DFT results

a Pourbaix diagram (r2SCAN, with tabulated energies of ions and oxides) run on L12 Cu3Al [Pm-3m], pH: 7 finished: thermodynamic driving force for aqueous decomposition at pH 7 and a potential of 1.23 V = 2.88 eV per atom, dissolved plus gaseous atom fraction on an O- and H-free basis (pH = 7, E = 1.23 V) = 0.00 %, volume of O-bearing solid corrosion products normalized to the volume of material consumed (pH 7, 1.23 V) = 2.3